{"formula": "hcp Ag", "sg": "P63/mmc, No. 194", "xc": "vdW-DF-C09", "volume per atom [Å³ per atom]": 16.7, "experimental value": "volume = 17.81 Å³/atom (diffraction)"}
{"formula": "Ga2AlPAs2", "sg": "I-4m2, No. 119", "xc": "PBE+D3(BJ)", "computed largest Eg near the Fermi energy [eV]": 1.389, "computed electronic gap between occupied and empty levels [eV]": 1.389}
{"formula": "Pb2ZrTiO6", "sg": "Pmm2, No. 25", "xc": "PBEsol+U", "computed largest Eg near the Fermi energy [eV]": 2.342, "computed electronic gap between occupied and empty levels [eV]": 2.342}
{"formula": "Hf3AlN", "sg": "Cmcm, No. 63", "case": "(110) surface, 9.5 Å film", "xc": "RPBE", "work function Φ [eV]": 2.77}
{"formula": "In3AlGaP5", "sg": "Cm, No. 8", "case": "(010) surface, 6.0 Å film", "xc": "r2SCAN+rVV10", "computed direct gap Eg,dir [eV]": 1.061}
{"formula": "hexagonal Na3Bi", "sg": "P63/mmc, No. 194", "case": "(0001) surface, 4.8 Å film", "xc": "LDA", "E_vac − E_CBM [eV]": 2.19}
{"formula": "ScGaZnO4", "sg": "R3m", "case": "(11-20) surface, 4.9 Å film", "xc": "LDA", "E_vac − E_CBM [eV]": 3.36}
{"formula": "ordered Cd0.5Zn0.5S", "sg": "P3m1, No. 156", "case": "(11-20) surface, 3.9 Å film", "xc": "PBEsol", "E_vac − E_VBM [eV]": 6.26}
{"formula": "NbW2CN2", "sg": "P-6m2, No. 187", "xc": "PET-MAD-S 1.6 (machine-learned potential)", "minimum optical phonon frequency ω_min at the Γ point (imaginary modes negative) [cm-1]": 119.7}
{"formula": "Hf2ZrSe4Te2", "sg": "C2/m, No. 12", "xc": "PBE+D3(BJ)", "electronic DOS in a window of about ±0.4 eV centered on the Fermi energy [states/eV per atom]": 0.214}
{"formula": "ordered InSe0.5S0.5", "sg": "P63mc, No. 186", "case": "free-standing 2D crystal, 2 layers", "xc": "rVV10", "computed band-gap energy [eV]": 0.87}
{"formula": "ordered LiCl0.5Br0.5", "sg": "P4/mmm, No. 123", "case": "(110) surface, 16.0 Å film", "xc": "PBE", "surface energy [J m⁻²]": 0.08}
{"formula": "L11 PtPd", "sg": "R-3m, No. 166", "case": "(11-20) surface, 7.0 Å film", "xc": "LDA", "work function Φ [eV]": 5.11}
{"formula": "ordered Ga0.8Al0.2N", "sg": "I-4, No. 82", "case": "(100) surface, 3.5 Å film", "xc": "PBEsol", "E_vac − E_CBM [eV]": 4.30}
{"formula": "WZ AlAs", "case": "(10-10) surface, 7.0 Å film", "xc": "HSE06@PBE", "E_vac − E_VBM [eV]": 5.80, "experimental value": "AlAs (F-43m): ionisation energy = 6 eV"}
{"formula": "Sn2Ge2Se3Te", "sg": "Pm, No. 6", "xc": "rev-vdW-DF2", "formation energy [eV atom⁻¹]": -0.29}
{"formula": "CdHgSTe", "sg": "P3m1, No. 156", "xc": "PBEsol", "K0 [GPa]": 49}
{"formula": "TaMoSe3Te", "sg": "P3m1, No. 156", "xc": "LDA", "remark": "doubtful", "electronic DOS in a window of about ±0.4 eV centered on the Fermi energy [states/eV per atom]": 0.425}
{"formula": "ordered In0.5Ga0.5Se", "case": "zinc dopant on an indium site (Zn_In) in a sheet, 1 in 9", "xc": "PBE", "remark": "doubtful", "work function Φ [eV]": 5.69}
{"formula": "Co3IrC", "sg": "Pm-3m, No. 221", "xc": "PBE", "electronic DOS in a window of about ±0.4 eV centered on the Fermi energy [states/eV per atom]": 1.404, "electron spin polarization in an energy window around EF [%]": -34.60, "largest local spin magnetic moment μ_spin [μB]": 1.317}
{"formula": "Ti4InAlC2", "sg": "P-6m2, No. 187", "case": "sulfur dopant on a carbon site (S_C), 1 in 8", "xc": "AM05", "electronic DOS in a window of about ±0.4 eV centered on the Fermi energy [states/eV per atom]": 0.426}
{"formula": "WMoS3Se", "sg": "Cm", "case": "sheet, 3 layers", "xc": "HSE06@PBE", "computed direct gap Eg,dir [eV]": 1.282}
{"formula": "LiO", "sg": "P-62m, No. 189", "xc": "WC", "computed largest Eg near the Fermi energy [eV]": 1.737, "computed electronic gap between occupied and empty levels [eV]": 1.737, "experimental value": "LiO (P63/mmc): optical gap = 3.0 eV (powder, 295 K, UV/Vis diffuse reflectance)"}
{"formula": "ordered Sn0.5Ge0.5O2", "sg": "P-421m, No. 113", "case": "(100) surface, 9.2 Å film", "xc": "PBEsol", "surface energy [J m⁻²]": 1.11}